Calculated properties

At the revTPSS level, the copper manganese antimonide CuMnSb in No. 119 (-4.5% axial strain along [100] at fixed cross-section) shows a net magnetic moment of 0.00 μB per atom.
At the PET-MAD-S 1.6 (machine-learned potential) level, Tl2CdGeTe4 in No. 121 (uniaxial strain ε = +1% along [001]) shows a volume of 33.0 Å³ per atom. In experiments on unstrained Tl2CdGeTe4 (I-42m), the volume is 31.08 Å³/atom (175 K, diffraction).
According to optB88-vdW, WMo intermetallic in No. 40 (ε_biax = +1.2% in the (010) plane) has a calculated band gap of 0.00 eV.
At the DFT (r2SCAN) level, a nanosheet of TaMo2S5Se (remark: doubtful) shows a work function of 5.99 eV.
According to RPBE+D4, B3 AlSb has a mean electronic relative permittivity of 11.22, a long-wavelength refractive index (mean over directions) of 3.349 and a birefringence (extraordinary less ordinary index) of 0.000. Experimentally, it has an electronic permittivity of 10.24 (300 K) and a refractive index of 3.2 (298 K).
At the DFT (r2SCAN) level, the scandium indium nitride ScInN2 in No. 12 shows a hole mass (harmonic mean over directions) of 0.554 m_e.
At the DFT-PBEsol level, the cobalt platinum silicide CoPtSi4 in No. 123 shows a volume of 14.2 Å³ per atom.
According to PET-OMat-S (machine-learned potential), layered perovskite Sr2RuO4 in I4/mmm (+1.5% shear strain between [100] and [001]) has an energy relative to the unstrained cell of 0.568 meV/atom and a shear stress of 0.893 GPa.